compound & symmetry & case & theory & remark & result & measured \\
\hline
PtHg$_2$ & P4/mmm, tetragonal & +3% axial strain in the [110] direction & WC & doubtful & Fermi-surface average of v$_F$ 9.068 10⁵ m/s & - \\
ZrTiSn2 & Pmn21 & -1.5% biaxial strain in the (010) plane & r²SCAN & - & cell length a 4.174 Å; length of lattice vector b 7.416 Å; c-axis lattice parameter 5.528 Å; mass density 7.307 g/cm3; mean NN distance 2.806 Å; shortest Zr–neighbor distance in the first coordination shell 2.866 Å & - \\
TaNb3Se8 & P2/m & +1.5% uniaxial strain along [100] & PBEsol & - & largest Nb–ligand distance in the first coordination shell 2.611 Å & - \\
trigonal Mg$_3$As$_2$ & - & - & SevenNet-l3i5 (machine-learned potential) & - & average volume per atom 22 Å^3/atom & Mg3As2 (Pn-3m): volume 22.70 Å³/atom (diffraction) \\
Ga4Al3As7 & R3m & - & LDA & - & electron band mass 0.06 m₀ & - \\
2H β-GaSe & - & - & r²SCAN & doubtful: it includes the strain energy of another functional's geometry & formation energy from the elements -0.7 eV per atom & GaSe (phase not stated): formation enthalpy -158.99 kJ/mol (298 K) \\
TiSeTe & - & sheet & r²SCAN+SOC & doubtful & ionisation energy 5.6 eV & - \\
WSe$_2$ & - & sheet & PBE & - & electron affinity (EA) 3.6 eV & - \\